Simulation summary

compound  space group  method  atomic volume [Å³/atom]  lab value
AuIn2Ti3  P4/mmm  SOGGA  17.6  -
BiO5RbSr2  Immm  LAK  17.7  -
CaGa4O7  C2/c  GFN1-xTB (tight binding)  13.3  volume = 13.36 Å³/atom (diffraction)
α-MoB2  P6/mmm  r2SCAN+D3(BJ)  8.6  volume = 8.27 Å³/atom (diffraction)